Computed values

With HSEsol, we obtain for In3La (#221) a lattice parameter a of 4.711 Å. In the lab, it shows a = 4.732 Å.
Calculations on full-Heusler TiRu2Si with PBE0 yield a lattice parameter a of 5.936 Å. In the lab, TiRu2Si (Fm-3m) shows a = 5.96 Å (L2_1, powder, XRD Rietveld refinement).
With optB88-vdW, we obtain for Ag2KPS4 (#121) a lattice parameter a of 6.676 Å and a cell parameter along the c axis of 8.155 Å. Experimentally, it has a = 6.598, c = 8.155 Å (single crystal, 293 K, single-crystal X-ray diffraction).
Calculations on Al2NiY (#63) with revTPSS yield a lattice parameter a of 4.018 Å, a lattice constant b of 10.188 Å and a cell parameter along the c axis of 6.820 Å.
Calculations on trigonal Mg3Sb2 with r2SCAN yield a lattice parameter a of 4.567 Å and a cell parameter along the c axis of 7.245 Å. When Mg3Sb2 (P-3m1) is measured, a = 4.573, c = 7.229 Å (D5_2).
Calculations on Pb2MnO4 (P-421c) with optB88-vdW yield a lattice parameter a of 12.892 Å and a cell parameter along the c axis of 5.179 Å. Measurements on it find a = 12.773, c = 5.142 Å (diffraction).
Calculations on olivine-type Cd2GeO4 (#62) with r2SCAN+D3 yield a lattice parameter a of 11.119 Å, a lattice constant b of 6.575 Å and a cell parameter along the c axis of 5.210 Å. Measurements on Cd2GeO4 (Pnma) find a = 11.12, b = 6.57, c = 5.19 Å (diffraction, on the paper's own axes).
Calculations on Sr2YbNbO6 (P21/c) with HSE06+D3 yield a lattice parameter a of 5.724 Å, a lattice constant b of 5.782 Å, a cell parameter along the c axis of 9.915 Å and a beta of 125.07 degrees. Experimentally, it has a = 5.79, b = 5.817 Å (295 K, neutron powder diffraction, on the paper's own axes).
Calculations on GaF3 (#167) with MS2 yield a lattice parameter a of 4.977 Å and a cell parameter along the c axis of 13.110 Å. In experiments on it, a = 5.012, c = 12.99 Å (293 K, diffraction).
With vdW-DF-cx, we obtain for GaMnFe2 (#225) a lattice parameter a of 5.620 Å.
With RPBE, we obtain for CaB4O7 (#14) a lattice parameter a of 8.084 Å, a lattice constant b of 10.015 Å, a cell parameter along the c axis of 14.749 Å and a beta of 120.17 degrees.
Calculations on antifluorite Rb2S (Fm-3m) with vdW-DF-cx yield a lattice parameter a of 7.708 Å. In the lab, Rb2S (Fm-3m) shows a = 7.66 Å (CaF2 type).
With PBEsol, we obtain for Ni3S2 (R32) a lattice parameter a of 5.633 Å and a cell parameter along the c axis of 7.005 Å. As measured, Ni3S2 (R32) has a = 5.747, c = 7.135 Å (diffraction).
Calculations on tetragonal WSi2 with PBE0 yield a lattice parameter a of 3.204 Å and a cell parameter along the c axis of 7.798 Å. In the lab, it shows a = 3.212, c = 7.88 Å (tetragonal).
Calculations on bcc Fe (Im-3m) with rev-vdW-DF2 yield a lattice parameter a of 2.810 Å. As measured, Fe (Im-3m) has a = 2.866 Å (bcc, powder XRD).
Calculations on V2ZnBa2O8 (#14) with r2SCAN yield a lattice parameter a of 7.975 Å, a lattice constant b of 16.245 Å, a cell parameter along the c axis of 6.172 Å and a beta of 90.48 degrees.
With HSE06, we obtain for Na2O2 (#189) a lattice parameter a of 6.186 Å and a cell parameter along the c axis of 4.452 Å. As measured, it has a = 6.22, c = 4.47 Å (hexagonal).
Calculations on GaMo4S8 (F-43m) with LDA yield a lattice parameter a of 9.592 Å. Experimentally, it has a = 9.74 Å (diffraction).
With rev-vdW-DF2, we obtain for CeNaP2Se6 (#14) a lattice parameter a of 12.126 Å, a lattice constant b of 7.686 Å, a cell parameter along the c axis of 11.674 Å and a beta of 111.78 degrees.
Calculations on tetragonal PdS with vdW-DF2 yield a lattice parameter a of 6.740 Å and a cell parameter along the c axis of 6.881 Å. Experimentally, it has a = 6.443, c = 6.623 Å (tetragonal).
Calculations on VTl3S4 (#217) with vdW-DF3-opt2 yield a lattice parameter a of 7.516 Å. Measurements on it find a = 7.497 Å (cubic).
Calculations on Y3Sc2Al3O12 (Ia-3d) with RPBE yield a lattice parameter a of 12.529 Å. Measurements on Y3Sc2Al3O12 (Ia-3d) find a = 12.271 Å (diffraction).
With rVV10, we obtain for Ba2B10O17 (#2) a lattice parameter a of 6.755 Å, a lattice constant b of 9.895 Å, a cell parameter along the c axis of 10.062 Å, a lattice angle α of 77.06 degrees, a beta of 83.25 degrees and a γ of 73.55 degrees.
Calculations on Ga2Na2GeS6 (#43) with BLYP yield a lattice parameter a of 12.814 Å, a lattice constant b of 23.679 Å and a cell parameter along the c axis of 7.579 Å. Experiment gives it a = 12.405, b = 22.73, c = 7.274 Å (293 K, diffraction, on the paper's own axes).
Calculations on Tl3PS4 (#62) with PBEsol yield a lattice parameter a of 8.733 Å, a lattice constant b of 10.641 Å and a cell parameter along the c axis of 8.947 Å. As measured, Tl3PS4 (Pnma) has a = 8.733, b = 10.849, c = 8.959 Å (diffraction, on the paper's own axes).
Calculations on Ga2SrO4 (#14) with BLYP yield a lattice parameter a of 8.567 Å, a lattice constant b of 9.216 Å, a cell parameter along the c axis of 10.951 Å and a beta of 94.21 degrees.
With HSE06, we obtain for Fe2Ca3Si3O12 (#230) a lattice parameter a of 12.069 Å. In experiments on Fe2Ca3Si3O12 (Ia-3d), a = 12.048 Å (garnet, 298 K, X-ray diffraction).
Calculations on Al2Fe3Si4 (#63) with revTPSS yield a lattice parameter a of 3.626 Å, a lattice constant b of 12.078 Å and a cell parameter along the c axis of 9.948 Å. When it is measured, a = 3.669, b = 12.385, c = 10.147 Å (293 K, diffraction, on the paper's own axes).
Calculations on ilmenite-type MgSiO3 with r2SCAN+rVV10 yield a lattice parameter a of 4.724 Å and a cell parameter along the c axis of 13.521 Å. Experiment gives MgSiO3 (R-3) a = 4.736, c = 13.55 Å (akimotoite (ilmenite type), 298 K).
With LAK, we obtain for RbClO3 (#160) a lattice parameter a of 6.021 Å and a cell parameter along the c axis of 7.981 Å. Measurements on it find a = 6.092, c = 8.129 Å (KBrO3 type).
Calculations on PbFCl-type LaOCl with AM05 yield a lattice parameter a of 4.082 Å and a cell parameter along the c axis of 6.890 Å. As measured, LaOCl (P4/nmm) has a = 4.117, c = 6.881 Å.
Calculations on alpha-GeSe with r2SCAN+D4 yield a lattice parameter a of 11.009 Å, a lattice constant b of 3.790 Å and a cell parameter along the c axis of 4.593 Å. Experiment gives it a = 10.79, b = 3.82, c = 4.38 Å (diffraction, on the paper's own axes).